Q: What does r2SCAN give for MgPbSn2Te4 (space group P2/m)?
A: The V/N is 32 Å3/atom.

Task: estimate the HSE06 result for Sc6SiGeC2 (space group Fm-3m) (-1.6% biaxial strain in the (001) plane).
Answer: V/N 17 Å3/atom

Task: estimate the HSE06 result for TaMnIrAl (space group #216) (-0.75% uniaxial deformation along [111]).
Answer: frequency of the lowest Γ-point optical mode (negative values denote imaginary frequencies) 179.0 cm-1

Q: What does PET-OMat-S (machine-learned potential) give for LaLuCo2Si2 (space group Imma) (-1.2% uniaxial strain along [100]) (remark: doubtful: it relaxed to a cell whose proportions differ from the given one's by over 8%; without LO-TO splitting)?
A: The ω_max(Γ) is 367 cm-1.

Task: estimate the r2SCAN+SOC result for Sc2CuAl3 (space group #8) (in the Y2CuAl3 lattice).
Answer: DOS within ~0.2 eV of E_F 0.667 states/eV per atom

Q: What does HSE06 give for Y2C3N6 (space group #12) (-4.5% biaxial strain parallel to (001), zero out-of-plane strain) (remark: without LO-TO splitting)?
A: The ω_max(Γ) is 2185 cm-1.

Task: estimate the r2SCAN result for CaAuAl (space group #189).
Answer: heat of formation -0.7 eV/atom

Q: What does PBEsol give for Au2CaSnS3Te (space group Cm)?
A: The frequency of the lowest Γ-point optical mode (negative values denote imaginary frequencies) is 18.03 cm-1.

Q: What does r2SCAN-L give for CoPt3Si8 (space group #221)?
A: The V/N is 15 Å3/atom.

Q: What does PBEsol+SOC give for Mn3HgS2Te2 (space group #156) (remark: not the ground state)?
A: The calculated band gap E_g is 0.0 eV.

Task: estimate the PET-MAD-S 1.6 (machine-learned potential) result for delafossite CuAlO2 (space group R-3m) (-2% biaxial strain in the (11-20) plane).
Answer: E(ε) − E(0) 12.48 meV per atom and mean biaxial stress (tension positive) -10.49 GPa

Task: estimate the r2SCAN result for ordered AgZnInTe1.5Se1.5 (space group #1).
Answer: calculated band gap E_g 0.3 eV

Q: What does PET-MAD-S 1.6 (machine-learned potential) give for Hg6S5Se (space group #156) (remark: without LO-TO splitting)?
A: The ω_max(Γ) is 275 cm-1.

Q: What does PBEsol give for Zn3SSe2 (space group #119) (remark: doubtful)?
A: The lattice contribution to the c-axis thermal conductivity at 300 K is 14.25 W/m·K.

Q: What does HSE06 give for ordered Zn0.5Cd0.5SnPAs (space group #5)?
A: The V/N is 25 Å3/atom.

When InP0.4As0.6 (alloy, F-43m) is measured, the band gap is 0.79 eV (film, 77 K, photoluminescence).
Task: estimate the vdW-DF2 result for ordered InP0.4As0.6 (space group #119).
Answer: calculated band gap E_g 0.0 eV